First-principles data

We ran r²SCAN on zinc-blende cadmium sulphide (F-43m) (remark: without LO-TO splitting) and found that its highest Γ-point phonon frequency is 230 cm⁻¹. In the lab, CdS (F-43m) shows a highest zone-centre phonon of 246 cm⁻¹ (film, 4.1 nm, 100 K, in situ resonant Raman).
When copper metasilicate (R32) is calculated with PBEsol, the ρ is 5.300 g/cm3, the average nearest-neighbour interatomic distance is 1.829 Å, the cell parameter a is 4.867 Å, the c-axis length is 12.79 Å and the average distance from the Cu site to its 3 nearest neighbors is 1.948 Å.
We ran PBE on Al2AsBi (P3m1) (on the lattice of Al2AsSb) and found that its B_0 is 60 GPa.
We ran PET-OMAD-S+D3(BJ) (machine-learned potential) on HgSeTeZn (R3m) and found that its atomic volume is 27.3 Å³ per atom.